Calculated properties

Within DFT-r2SCAN, orthorhombic B2 Fe3 in Cmmm is found to have an elastic shear modulus of 146 GPa and an elastic modulus (E) of 357 GPa. tetragonal Fe1 Pd2 Pt5 in I4/mmm was studied in DFT-r2SCAN, where its bulk modulus B0 equals 232 GPa. Within DFT-r2SCAN, the (001) surface of δ-Y2S3 in P21/m is found to have a γ_surf of 0.6 J m⁻². Within DFT-r2SCAN, tetragonal Pt1 S1 in P42/m is found to have a theoretical density of 10.96 g/cm3, a ΔE vs. competing phases of 36 meV atom⁻¹ and an energy of cohesion of 4.83 eV atom⁻¹. When Pt1 S1 (P42/mmc) is measured, the cohesive energy is 921 kJ/mol (heats of formation). When Pt1 S1 (cooperite, P42/mmc) is measured, the density is 10.254 g/cm³ (X-ray). the (112) tetragonal Ge3 La1 Os1 surface in I4mm was studied in DFT-r2SCAN, where its γ_surf equals 1.3 J m⁻². Within DFT-r2SCAN, the (131) orthorhombic Fe2 Ga3 Mn1 surface in Cmmm (remark: on (131), next to Fe and Mn) is found to have an energy of dissociatively adsorbed CH4 with adjacent fragments, using the r²SCAN functional of 0.63 eV. As in an interstitial position (As_i) in rhombohedral Au3 Cs1 K2 Sb2 in R-3m was studied in r²SCAN+rVV10, against HSE06's band edges, where its acceptor CTL w.r.t. VBM equals 0.81 eV and its deepest defect level measured from the nearest band edge equals 0.54 eV. Within r²SCAN+rVV10, monoclinic Ba4 Sr3 Zn1 in Cm is found to have a volume per atom of 55 Å³ per atom. Within DFT-r2SCAN, the (311) spinel Y2MgSe4 surface is found to have a γ_surf of 0.7 J m⁻². the (20-25) rhombohedral Nb7 Zn6 surface in R-3m was studied in DFT-r2SCAN, where its γ_surf equals 2.1 J m⁻². A neutral vacancy on the Cd sublattice (V_Cd) in orthorhombic Ca1 Cd1 Sb2 in Pnma was studied in r²SCAN+rVV10, where its vacancy-induced change in total magnetic moment equals 0.00 μ_B. orthorhombic Gd2 O5 Zr1 in Pnma was studied in an estimate of Ce³⁺'s light (PBEsol ΔSCF and a learned potential's force constants), where its estimated ΔE_Stokes(Ce³⁺) equals 0.47 eV and its estimated FWHM of each of the two Ce³⁺ emission bands at room temperature equals 292 meV. Within DFT-r2SCAN, rhombohedral Ca1 F6 Pd1 in R-3 is found to have a theoretical density of 3.80 g/cm3, a ΔE vs. competing phases of -84 meV atom⁻¹ and an energy of cohesion of 3.96 eV atom⁻¹. As measured, it has a density of 3.8 g/cm³ (LiSbF6 type, direct density measurement). monoclinic Ag2 Ga5 Mg4 in P2/m was studied in DFT-r2SCAN, where its magnetization M equals 0.0 μB/atom. orthorhombic Se1 Sn3 in Pmm2 was studied in r²SCAN+rVV10, where its formation energy per atom equals -0.2 eV atom⁻¹. orthorhombic Br1 Hg2 In1 in Cmcm was studied in r²SCAN+rVV10, where its bulk modulus B0 equals 23 GPa.